Calculated properties

InY3Al2N6 (P3m1) by PET-OMAD-S (machine-learned potential) (remark: without LO-TO splitting) → top optical phonon 742 cm⁻¹
cadmium fluoride (CdF₂), free-standing 2D crystal by HSE06 → ionization potential 10.31 eV
Ni₆AuCu₂Sn₃ intermetallic (Immm, No. 71), +2% biaxial strain in (100), no Poisson relaxation by PBEsol → mean distance to the nearest neighbour 2.582 Å, shortest distance from Cu to its first shell of neighbours 2.589 Å, longest distance from Cu to its first shell of neighbours 2.883 Å
ordered AlP₀.₅As₀.₅ (R3m, No. 160) by PBE → mean electron mass 0.32 electron masses
α-sodium disulfide, ε_[11̄00] = -3%, uniaxial by PBE → volume 22.5 Å³ per atom [measured: unstrained NaS (R-3m): volume 26.23 Å³/atom (diffraction)]
ruthenium palladium cobalt silicide RuPd₂Co₃Si₃ (Amm2, No. 38) by PBEsol → density of states within about 0.2 eV of the Fermi level 0.878 states/eV per atom, spin polarisation near the Fermi level -30.20 %, largest spin moment on one atom 0.789 μB
LaB₂O₄Cl (P1̄, No. 2), under an applied pressure of 12 GPa by r2SCAN → mean electron mass 1.81 electron masses
orthorhombic Ba2SiO4 (Pnma), at 4 GPa by HSE06@PBE → calculated band gap 6.69 eV
Cs2HgF4 (I4/mmm), -3% biaxial strain in the (001) plane by PBE+D3(BJ) → calculated smallest direct gap 3.409 eV
potassium iron fluoride K₃FeF₆ (Fm3̄m, No. 225) by PET-OMat-S (machine-learned potential) → volume 17.8 Å³ per atom
lead calcium iodide Pb₂CaI₆ (P3m1, No. 156), -0.75% isotropic strain within the (0001) plane by LDA → hole mass (harmonic mean over directions) 0.700 m_e, energy relative to the unstrained cell 0.441 meV/atom, mean in-plane stress, positive in tension -0.234 GPa
TiO2(B) (C2/m), -1.6% biaxial strain in the (001) plane by Buckingham (force field) → volume 11.7 Å³ per atom [measured: unstrained TiO2 (P42/mnm): volume 10.41 Å³/atom (diffraction)]
yttrium orthoaluminate (YAlO₃) (R3̄c, No. 167), +3.38% [0001]/[11̄00] shear strain by PBEsol → lowest optical phonon at the zone centre (negative if imaginary) -53.46 cm⁻¹, mean electronic relative permittivity 4.280, long-wavelength refractive index (mean over directions) 2.069 [measured: unstrained YAlO3 (Pnma): refractive index 1.97 (mean index); unstrained YAlO3 (orthorhombic distorted perovskite (Pbnm), Pnma): electronic permittivity 3.625 (single crystal, along b, 300 K, spectroscopic ellipsometry)]
scandium aluminate (ScAlO₃) (R3, No. 146), -1.5% isotropic strain within the (0001) plane by PBEsol → lattice constant a 4.977 Å, lattice constant c 27.45 Å, density 4.058 g/cm³, mean distance to the nearest neighbour 1.919 Å, shortest distance from Sc to its first shell of neighbours 1.978 Å, longest distance from Sc to its first shell of neighbours 2.200 Å [measured: unstrained ScAlO3 (perovskite, Pnma): density 4.28 g/cm³]
yttrium scandium gallium nitride YSc₂GaN₄ (Cm, No. 8), under an applied pressure of 16 GPa by GLLB-SC → calculated smallest direct gap 2.688 eV
ZrSi₅N₈ (I4̄, No. 82) by GFN1-xTB (tight binding) → calculated smallest direct gap 1.895 eV
orthorhombic zinc germanium nitride (Pna2₁, No. 33), +2% biaxial strain in (001), no Poisson relaxation by PBE+D3 → mean electron mass 0.15 electron masses
In₃SbSe₆, free-standing 2D crystal, same cell size and shape as Bi₃SbSe₆ by PBE → electron affinity 5.20 eV
gadolinium gold silicide GdAu₉Si₂ (I4₁/amd, No. 141) by PBE+U → lattice constant a 11.21 Å, lattice constant c 7.230 Å
GeTiO₃ (Pm3̄m, No. 221) by r2SCAN → mean electron mass 0.29 electron masses
L12 Au₃Pd by PET-OMat-S (machine-learned potential) → bulk modulus 143 GPa
Pb2LaTaO6 (Pmm2), at 1.5 GPa by MACE-MPA-0 (machine-learned potential) → volume 17.5 Å³ per atom
scandium indium gallium oxide ScInGa₂O₆ (R3, No. 146) by HSEsol → calculated band gap 4.41 eV
yttrium scandium gallium nitride YScGaN₃ (C2/m, No. 12) by r2SCAN → energy of formation -1.38 eV per atom
silica (SiO₂) (I4₁/amd, No. 141) by GW (G0W0@PBE) → calculated smallest direct gap 9.383 eV [measured: SiO2 (P42/mnm): optical gap 8.75 eV (single crystal, 290 K, optical absorption threshold)]
InCu7O4 (C2/m) by PBEsol → lattice constant a 6.309 Å, lattice constant b 5.919 Å, lattice constant c 9.129 Å, density 6.189 g/cm³, mean distance to the nearest neighbour 1.881 Å, β of the conventional cell 101.0 °
SnSi3O8 (Cmmm) by r2SCAN (remark: doubtful: it includes the strain energy of another functional's geometry) → energy of formation -2.56 eV per atom
ordered Ta₀.₅Nb₀.₅Co₃ (P6̄m2, No. 187) by PBE → energy of formation -0.21 eV per atom
Zn4SnGeSi2N8 (P1), -1% uniaxial strain along [100] by PBE → calculated band gap 1.84 eV
niobium molybdenum selenide NbMoSe₄, free-standing 2D crystal, under an in-plane biaxial strain of +2.25% by MACE-MPA-0 (machine-learned potential) → energy relative to the unstrained cell 9.812 meV/atom, mean in-plane stress, positive in tension 2.101 N/m
MgSc2GeO6 (P21/c), at 15 GPa by PBEsol → static permittivity 17.5
Ba2TiSnO6 (Pmm2), -2.4% biaxial strain in the (100) plane by PBE → volume 13.6 Å³ per atom